Calculated properties

r²SCAN+D4 predicts that a two-dimensional structure of antimony(III) sulfide in R-3m, rhombohedral (1 layer thick) has an average electron effective mass of 0.17 m0.
DFT-HSE06 predicts that a two-dimensional structure of W2MoS3Se3 in Cm, monoclinic (thickness of 2 layers) has a theoretical VBM–CBM gap of 1.82 eV.
DFT-PBEsol gives a sheet of In2TeSe a lattice constant a of 4.147 Å and a height difference Δz between the highest and lowest atoms of 5.431 Å.
DFT (LDA) predicts that Hf2ZrGa in Pmm2 has an electronic density of states near the Fermi level (within about 0.4 eV) of 0.906 states/eV per atom.
Experiment gives MoSSe (Janus 1H monolayer, P3m1) an optical gap of 1.75 eV (monolayer, 77 K, photoluminescence). GFN1-xTB (tight binding) predicts that the neutral point defect Vac_{S} in MoSSe in Pnma, orthorhombic (24-site supercell) (remark: doubtful: it relaxed to a cell whose proportions differ from the given one's by over 8%) has a theoretical widest gap in the density of states around E_F of 0.349 eV and a theoretical highest occupied to lowest unoccupied eigenvalue gap of 0.349 eV.
DFT-PBEsol predicts that the (11-20) surface of WMoN2 in P3m1 (5.8 Å film) has a mean nearest-neighbour distance of 1.952 Å, a separation of the film's two opposite outermost atomic planes of 4.638 Å and a shortest interatomic distance of 1.912 Å.
DFT-PBEsol predicts that RuWO5 in Amm2, orthorhombic (remark: without LO-TO splitting) has a highest phonon wavenumber at q = 0 (without LO–TO splitting) of 908 cm-1.
DFT-PBE gives Al4Sb3As in P-43m, cubic a mean atomic volume of 28.5 A^3/atom.
SevenNet-l3i5 (machine-learned potential) gives MgZn2SiO5 in P4/nmm, tetragonal (remark: doubtful: the cell and its end members may not have kept one structure) a formation energy referenced to the P4/nmm phases of Zn3SiO5 and Mg3SiO5 of 8.961 meV per atom.
PET-MAD-S 1.6 (machine-learned potential) predicts that Mg5Zn3O8 in I4/mmm has a formation energy referenced to the Fm-3m phases of ZnO and MgO of -3.682 meV per atom.
DFT-PBE gives Si4C2SnGe in Pm, monoclinic a formation energy of 0.32 eV per atom.
revPBE+D3(BJ) gives the (11-20) surface of NaBiS2 in R-3m (16.1 Å film) (remark: doubtful: it includes the strain energy of another functional's geometry) a specific surface energy of 0.85 J/m2.
In the lab, bulk TlInSe2 (TlSe type, I4/mcm) shows a smallest direct gap of 1.36 eV (single crystal, forbidden direct transition fit, optical absorption). HSE06@PBE predicts that a (101) slab of tetragonal thallium indium diselenide (slab thickness = 7.8 Å) has a theoretical minimum direct energy gap of 2.191 eV.
SevenNet-0 (machine-learned potential) gives Hf2Zr2TiWN6 in C2, monoclinic a highest zone-center phonon frequency of the computed cell of 476.5 cm-1 and a formation energy referenced to the Imm2 phases of HfZrTiN3 and HfZrWN3 of 3.712 meV per atom.
SCAN gives Nb2W2S6TeSe in Pm, monoclinic (remark: doubtful) an electronic density of states near the Fermi level (within about 0.4 eV) of 0.391 states/eV per atom.
DFT-PBE gives a (001) slab of tetragonal molybdenum disilicide (slab thickness = 3.9 Å) (remark: doubtful: it includes the strain energy of another functional's geometry) a specific surface energy of 2.28 J/m2.